Simulation summary

At the PBEsol level, Rh3 Sn5 Tb2 in Ibam shows an average volume per atom of 21.1 A^3/atom.
According to r2SCAN, lanthanum nitride in Cmcm has an average volume per atom of 19.7 A^3/atom. Measurements on LaN (Fm-3m) find a volume of 18.62 Å³/atom (diffraction).
At the r2SCAN level, rock-salt indium monoselenide shows an average volume per atom of 25.2 A^3/atom.
According to r2SCAN+rVV10, LiBeAs in P4/nmm has an average volume per atom of 14.3 A^3/atom. Experiment gives it a volume of 14.57 Å³/atom (diffraction).
At the r2SCAN level, Ga1 Rh2 Sn2 in P-3m1 shows an average volume per atom of 18.0 A^3/atom.
At the r2SCAN+rVV10 level, cesium nonachlorodibismuthate in P-3m1 shows an average volume per atom of 33.0 A^3/atom.
According to vdW-DF-cx, I1 N1 Sr1 in C2/m has an average volume per atom of 27.9 A^3/atom.
At the r2SCAN level, L10 PdZn in P4/mmm shows an average volume per atom of 13.9 A^3/atom. When it is measured, the volume is 14.06 Å³/atom (diffraction).
According to HSE06+D3, Cl3 Hg2 K1 O3 S1 in Cmc21 has an average volume per atom of 21.4 A^3/atom.
According to r2SCAN, Ni1 Sc1 Y1 in P4/mbm has an average volume per atom of 21.5 A^3/atom.
According to r2SCAN, Pd7InPo2 in I4/mmm has an average volume per atom of 18.2 A^3/atom.
At the PBE level, Ca1 Pd2 Sc1 in Fm-3m shows an average volume per atom of 19.8 A^3/atom.
According to r2SCAN, O12 Sc6 W1 in R-3 has an average volume per atom of 11.3 A^3/atom. When it is measured, the volume is 11.66 Å³/atom (diffraction).
According to r2SCAN+rVV10, Cl2 Lu1 O2 Y1 in P4mm has an average volume per atom of 16.2 A^3/atom.
According to r2SCAN, magnesium gallate in R3m has an average volume per atom of 10.2 A^3/atom.
According to r2SCAN+rVV10, O4 Pa1 Y1 in I41/amd has an average volume per atom of 12.8 A^3/atom.